Simulation summary

β-NaFeO2-type magnesium silicon nitride
functional: HSE06@PBE
calculated band-gap energy: 5.35 eV
experiment: band gap 5.6 eV (wurtzite-type superstructure, orthorhombic, powder, X-ray absorption and emission spectroscopy)

monoclinic ZrO2 (space group P21/c)
functional: PBE0@PBE
calculated band-gap energy: 6.39 eV
experiment: band gap 5.5 eV

(100) NiAl₅ surface (space group C2/m), 20.0 Å thick
functional: PBE
calculated band-gap energy: 0.00 eV

(112̄0) ordered CaSe₀.₅Te₀.₅ surface (space group R3m), 4.7 Å thick
functional: HSE06@PBE
calculated band-gap energy: 3.31 eV

(101̄1) GST-124 surface (space group R3̄m), 7.6 Å thick
functional: LDA
calculated band-gap energy: 0.00 eV

(112̄0) PbSiC₂ surface (space group R3m), 6.8 Å thick
functional: PBEsol+D3(BJ)
calculated band-gap energy: 0.19 eV

CaSrF4 (space group R-3m), (11-20) surface, 4.0 Å film
functional: HSE06@PBE
calculated band-gap energy: 7.89 eV

Sn₂Sb₂Se₅ (space group Cm)
functional: r2SCAN
calculated band-gap energy: 0.00 eV

ordered Cd₀.₅Mg₀.₅Te (space group P3m1)
functional: HSE06@PBE
calculated band-gap energy: 2.12 eV

InGaSe2 (space group P63mc), sheet, 3 layers
functional: PBE+D3(BJ)
calculated band-gap energy: 0.77 eV

ordered Hf₀.₅Zr₀.₅CuSi₂ (space group P4mm)
functional: r2SCAN
calculated band-gap energy: 0.00 eV

(110) elemental silicon-I surface, H-capped slab of thickness 9.6 Å
functional: WC
calculated band-gap energy: 1.03 eV
experiment: bulk Si (diamond cubic, Fd-3m): band gap 1.1 eV

(100) ordered Sn₀.₅Ge₀.₅O₂ surface (space group Cmmm), 9.7 Å thick
functional: PBEsol
calculated band-gap energy: 0.68 eV

ordered Cd₀.₅Zn₀.₅O (space group P4̄m2)
functional: PBE+D3(BJ)
remark: doubtful: the gap is so narrow that the bands may be crossed or inverted
calculated band-gap energy: 0.11 eV

(100) ordered In₀.₆Al₀.₄As₀.₄Sb₀.₆ surface (space group Imm2), 4.4 Å thick
functional: PBE+D3(BJ)
calculated band-gap energy: 1.05 eV

corundum-type diindium trioxide (space group R3̄c)
functional: HSE06@PBE
calculated band-gap energy: 2.68 eV
experiment: optical gap 3.7 eV (corundum (α))

(101̄0) wurtzite aluminium nitride surface (space group P6₃mc), 8.1 Å thick
functional: HSE06+D3(BJ)-ATM
calculated band-gap energy: 3.76 eV
experiment: bulk AlN (wurtzite, P63mc): band gap 6.2 eV (300 K, direct)

ordered Ge₁.₅Sn₁.₅N₄ (space group Pm)
functional: PBE0@PBE
calculated band-gap energy: 2.44 eV

(0001) alpha-quartz silicon(IV) oxide surface (space group P3₂21), 16.3 Å thick
functional: HSE06@PBE
calculated band-gap energy: 5.76 eV
experiment: bulk SiO2 (quartz, P3121): band gap 9.0 eV (approximate)

Ga₆Al₅InAs₃Sb₉ (space group Cm)
functional: PBE0
calculated band-gap energy: 1.65 eV

ε-FeSi (space group P213)
functional: WC
calculated band-gap energy: 0.15 eV
experiment: band gap 0.07 eV (cubic B20, single crystal, 10 K, infrared reflectivity with Kramers-Kronig analysis)

(110) ordered PbSn₂Se₁.₅Te₁.₅ surface (space group P2/m), 7.6 Å thick
functional: PBEsol
calculated band-gap energy: 0.50 eV

(010) ordered W₀.₅Mo₀.₅Ge₀.₅Si₁.₅ surface (space group Amm2), 9.1 Å thick
functional: WC
calculated band-gap energy: 0.00 eV

CdSnCl₄ (space group C2/m), ultrathin sheet, 2L
functional: HSE06@PBE
calculated band-gap energy: 3.85 eV